VW in Cmmm, no. 65, -1.5% biaxial strain in the (001) plane by DFT (PBE) => a-axis length 3.051 Å, lattice constant b 4.384 Å, lattice parameter c 4.366 Å, ρ 13.35 g/cm^3, mean NN distance 2.663 Å, shortest W–X distance (X in the first shell) 2.663 Å
Ti3NiSi4 in Pmm2 by DFT (PBE) => a-axis length 3.644 Å, lattice constant b 6.833 Å, lattice parameter c 4.598 Å, ρ 4.564 g/cm^3, mean NN distance 2.464 Å, shortest Ti–X distance (X in the first shell) 2.517 Å
PdSeTe in C2/m, no. 12, +1.5% uniaxial strain along [010] by DFT (PBE) => a-axis length 11.90 Å, lattice constant b 4.012 Å, lattice parameter c 6.827 Å, ρ 7.574 g/cm^3, mean NN distance 2.609 Å, shortest Pd–X distance (X in the first shell) 2.569 Å
MoSe4Zr, 2D sheet, +2% uniaxial strain in its plane, at right angles to a shortest lattice vector by DFT (PBEsol) => a-axis length 3.413 Å, lattice constant b 6.127 Å, mean NN distance 2.572 Å, out-of-plane distance between the outermost atoms 3.418 Å, shortest Zr–X distance (X in the first shell) 2.641 Å, longest Zr–X distance (X = first-shell neighbor) 2.726 Å
Sn2GeSi7 in R3m, -1.5% biaxial strain in the (0001) plane by DFT (r2SCAN) => a-axis length 3.960 Å, lattice parameter c 49.71 Å, ρ 3.740 g/cm^3, mean NN distance 2.389 Å, shortest Ge–X distance (X in the first shell) 2.416 Å, longest Ge–X distance (X = first-shell neighbor) 2.640 Å
B7FeLu3 in Cmcm, no. 63 by DFT (PBE) => a-axis length 3.349 Å, lattice constant b 15.34 Å, lattice parameter c 9.136 Å
MoSSe3W in Pmn21, no. 31 by PBE+D3(BJ) => a-axis length 3.245 Å, lattice constant b 12.62 Å, lattice parameter c 5.615 Å, ρ 7.926 g/cm^3, mean NN distance 2.487 Å, shortest W–X distance (X in the first shell) 2.525 Å
TiW in Cmmm, +1% biaxial strain in the (001) plane by DFT (PBEsol) => a-axis length 3.172 Å, lattice constant b 4.564 Å, lattice parameter c 4.358 Å, ρ 12.20 g/cm^3, mean NN distance 2.695 Å, shortest Ti–X distance (X in the first shell) 2.695 Å
TiPdNi2Si4 in Pm, -1% biaxial strain in the (001) plane by DFT (LDA) => a-axis length 5.583 Å, lattice constant b 2.924 Å, lattice parameter c 6.387 Å, ρ 6.117 g/cm^3, mean NN distance 2.358 Å, shortest Ti–X distance (X in the first shell) 2.495 Å
As2LuPZn3 in P-6m2, no. 187, +1% uniaxial strain along [0001] by DFT (LDA) => a-axis length 4.320 Å, lattice parameter c 10.31 Å, ρ 5.497 g/cm^3, mean NN distance 2.368 Å, shortest Lu–X distance (X in the first shell) 2.494 Å, longest Lu–X distance (X = first-shell neighbor) 2.494 Å
GaAl3As4 in R3m by DFT (LDA) => a-axis length 3.987 Å, lattice parameter c 39.06 Å, ρ 4.173 g/cm^3, mean NN distance 2.439 Å
MnS in Cmc21 by DFT (PBEsol) => a-axis length 3.818 Å, lattice constant b 6.421 Å, lattice parameter c 6.322 Å, ρ 3.729 g/cm^3, mean NN distance 2.316 Å; vs lab value: MnS (Fm-3m): density = 3990 kg/m³ (298 K)
Ta5TiC3Si3 in Cm, -2.25% biaxial strain in the (001) plane by DFT (PBEsol) => a-axis length 18.92 Å, lattice constant b 3.058 Å, lattice parameter c 5.664 Å, ρ 11.13 g/cm^3, mean NN distance 2.222 Å, shortest C–X distance (X in the first shell) 2.063 Å
LuGaAlN3 in Imm2 by DFT (PBE) => a-axis length 3.075 Å, lattice constant b 4.541 Å, lattice parameter c 9.203 Å, ρ 8.107 g/cm^3, mean NN distance 2.096 Å
NbO5Ta in Pmm2, no. 25, -1% biaxial strain in the (100) plane by DFT (PBE) => a-axis length 3.885 Å, lattice constant b 12.94 Å, lattice parameter c 3.912 Å, ρ 5.978 g/cm^3, mean NN distance 1.892 Å, shortest Nb–X distance (X in the first shell) 1.797 Å
sodium bismuth sulfide (NaBiS2) in P4/mmm, no. 123 by DFT (r2SCAN) => a-axis length 4.065 Å, lattice parameter c 5.527 Å, ρ 5.383 g/cm^3, mean NN distance 2.763 Å, closest interatomic contact involving bismuth 2.763 Å
MoTe4Ti, 2D sheet, -1% uniaxial strain along a shortest lattice vector by DFT (PBEsol) => a-axis length 3.246 Å, lattice constant b 6.439 Å, mean NN distance 2.730 Å, out-of-plane distance between the outermost atoms 4.200 Å, shortest Ti–X distance (X in the first shell) 2.718 Å, longest Ti–X distance (X = first-shell neighbor) 3.246 Å
AlIn2N5Y2 in Imm2, no. 44, at 3 GPa by DFT (PBE) => a-axis length 3.286 Å, lattice constant b 4.762 Å, lattice parameter c 16.26 Å, ρ 6.584 g/cm^3, mean NN distance 2.260 Å, shortest In–X distance (X in the first shell) 2.250 Å
Li2NbO6Ta in R3, no. 146, -1.5% biaxial strain in the (0001) plane by DFT (PBE) => a-axis length 5.171 Å, lattice parameter c 14.52 Å, ρ 5.685 g/cm^3, mean NN distance 1.946 Å, shortest Li–X distance (X in the first shell) 2.103 Å, longest Li–X distance (X = first-shell neighbor) 2.310 Å
Ag2LiScCl6 in Fm-3m, at 4.5 GPa by DFT (r2SCAN) => a-axis length 9.404 Å, ρ 3.837 g/cm^3, mean NN distance 2.518 Å, shortest Sc–X distance (X in the first shell) 2.396 Å, longest Sc–X distance (X = first-shell neighbor) 2.396 Å, volume strain ε_V -9.435 %
cesium hexachlororhenate (Cs2ReCl6) in Fm-3m, no. 225 by DFT (PBEsol) => a-axis length 10.21 Å, ρ 4.144 g/cm^3, mean NN distance 2.636 Å; vs lab value: a = 10.255 Å (diffraction)
cubic barium titanate, -1.2% biaxial strain in the (111) plane by DFT (PBE) => a-axis length 4.006 Å, ρ 6.025 g/cm^3, mean NN distance 2.165 Å, shortest Ba–X distance (X in the first shell) 2.815 Å, longest Ba–X distance (X = first-shell neighbor) 2.850 Å, strain perpendicular to the (111) plane 0.640 %; vs lab value: unstrained BaTiO3 (E2_1 (perovskite type), Pm-3m): a = 3.98 Å; unstrained BaTiO3 (cubic, Pm-3m): density = 6.02 g/cm³
HfW2N3 in P2/m by DFT (PBE) => a-axis length 5.279 Å, lattice constant b 3.081 Å, lattice parameter c 7.923 Å, ρ 15.16 g/cm^3, mean NN distance 2.163 Å, cell angle beta (conventional cell) 90.84 deg
HfW2TiSi4 in Pm, -1% biaxial strain in the (001) plane by DFT (PBEsol) => a-axis length 4.820 Å, lattice constant b 3.973 Å, lattice parameter c 6.146 Å, ρ 9.965 g/cm^3, mean NN distance 2.514 Å, shortest Ti–X distance (X in the first shell) 2.575 Å